Computed values

Calculations on a sheet of WTe2 with rev-vdW-DF2 yield a calculated E_g of 1.13 eV.
With DFT (PBE), we obtain for Li4C2PN3 in Amm2 (+2.4% [001] uniaxial strain) a calculated E_g of 2.35 eV.
Calculations on NbTaAgLiO6 in R3 (using the NaLiTaNbO6 cell parameters) with DFT (PBE) yield a calculated E_g of 2.09 eV.
With PBE+D3(BJ), we obtain for BiSb5Te6 in P3m1 (-0.5% [11-20] uniaxial strain) a calculated E_g of 0.00 eV.
With HSE06 hybrid DFT, we obtain for Sr3TeO6 (strontium orthotellurate) in R-3 a calculated E_g of 5.11 eV.
With r2SCAN meta-GGA, we obtain for PdNi in P-6m2 a calculated E_g of 0.00 eV.
With HSE06@PBE, we obtain for defect chalcopyrite cadmium indium telluride a calculated E_g of 1.40 eV. In the lab, it shows a band gap of 1.26 eV.
Calculations on SnO2 in I41/amd (on the lattice of TiO2) with DFT (PBE) yield a calculated E_g of 3.40 eV. Experiment gives unstrained SnO2 (phase not stated) a band gap of 3.5 eV (before swift heavy ion irradiation).
Calculations on AuAg3I4 in P3m1 (ε_biax = -1% in the (0001) plane) with PBE+D3(BJ) yield a calculated E_g of 0.95 eV.
Calculations on Y2Ni3AsCl in R3m (on the lattice of Y2Ni3PCl) with DFT-LDA yield a calculated E_g of 0.00 eV.
With DFT-LDA, we obtain for CuSbTe2 (copper antimony ditelluride) in R3m (under an applied pressure of 2 GPa) a calculated E_g of 0.00 eV.
With rSCAN, we obtain for AlAu in P4/mmm (using the AuIn cell parameters) a calculated E_g of 0.00 eV. As measured, unstrained AlAu (monoclinic B31, P21/m) has a band gap of 0 eV (metallic, no gap).
With HSE06@PBE, we obtain for ordered In0.5Ga0.5N in P3m1 (ε_biax = -1.2% in the (0001) plane) a calculated E_g of 1.23 eV. In experiments on In0.5Ga0.5N (alloy, wurtzite, P63mc), the band gap is 1.75 eV (film, 295 K, optical absorption).
Calculations on SnGeO4 in P2/c (+1% biaxial strain in the (001) plane) with WC yield a calculated E_g of 0.87 eV.
With PW91, we obtain for rock-salt PbTe in Fm-3m a calculated E_g of 0.77 eV. When it is measured, the band gap is 0.29 eV (bulk).
With r2SCAN meta-GGA, we obtain for D022 TaNi3 in I4/mmm a calculated E_g of 0.00 eV.
With vdW-DF-cx, we obtain for Sr2ZrSnO6 in I4/m (+1.5% biaxial strain in the (001) plane) a calculated E_g of 3.83 eV.
With HSE06@PBE, we obtain for NbLi7O6 in R3 (ε_biax = +1% in the (0001) plane) a calculated E_g of 5.79 eV.
Calculations on Ni3MnF8 in P2/m with HSE06 hybrid DFT yield a calculated E_g of 4.14 eV.
With DFT (PBEsol), we obtain for SrCdZnAs2 in P3m1 (+3% biaxial strain in the (0001) plane, other dimensions held) (remark: doubtful: the gap is so narrow that the bands may be crossed or inverted) a calculated E_g of 0.02 eV.
With DFT (PBE), we obtain for ordered Mg0.5Zn0.5S in R-3m a calculated E_g of 1.19 eV.
Calculations on Ni2Pt3Co2Pd in P4mm with r2SCAN meta-GGA yield a calculated E_g of 0.00 eV.
Calculations on SiWO5 in I4mm (using the GeWO5 cell parameters) with DFT (PBEsol) yield a calculated E_g of 1.42 eV.
Calculations on CsSrBr3 (cesium strontium bromide) in Cm with HSE06@PBE yield a calculated E_g of 5.41 eV.
Calculations on HfSiO4 (hafnium silicate) in R-3m with r2SCAN meta-GGA yield a calculated E_g of 2.20 eV. In experiments on HfSiO4 (amorphous), the band gap is 6.0 eV.
With rev-vdW-DF2, we obtain for Rb2PdF6 in Fm-3m (-3% biaxial strain in the (001) plane) a calculated E_g of 2.06 eV.
Calculations on SnSb (tin antimonide) in Pmna (ε_biax = -3% in the (001) plane) with DFT (PBEsol) yield a calculated E_g of 0.00 eV. When unstrained SnSb (alloy, R-3m) is measured, the band gap is 0 eV (metallic, no gap).
Calculations on CaBa2Cl6 in I4/mmm with RPBE yield a calculated E_g of 4.97 eV.
With r2SCAN meta-GGA, we obtain for ordered Ge0.25Si0.75 in R3m a calculated E_g of 0.72 eV.
With rev-vdW-DF2, we obtain for coccinite (mercuric iodide) a calculated E_g of 0.95 eV. Experiment gives it a band gap of 2.2 eV (red, approximate value).
Calculations on Ti2MnCdO6 in R3 (ε_biax = +1.5% in the (0001) plane) with DFT-LDA yield a calculated E_g of 1.37 eV.
With HSE06@PBE, we obtain for a two-dimensional (2D) nanosheet of GaS (gallium(II) sulfide) a calculated E_g of 3.27 eV.